Calculated properties

compound & space group & case & expt. & theory & result \\
\hline
SrMg15B144N16 & R3m & - & - & hybrid DFT (HSE06) & calculated band gap in the presence of spin-orbit coupling 2.18 eV \\
hexagonal Ga₂SiO₄ & P6₃, #173 & no spin & - & DFT (r2SCAN) & theoretical density 3.70 g cm⁻³; crystal binding energy relative to isolated atoms 5.20 eV atom⁻¹ \\
L12 Pt₃Ag & Pm-3m, #221 & - & volume 14.83 Å³/atom (diffraction) & DFT (r2SCAN) & mean atomic volume 15.6 A^3/atom \\
tetragonal SrRhBi₂ & P4/nmm, #129 & (201) facet & - & r2SCAN+rVV10 & γ_surf 0.68 J/m^2 \\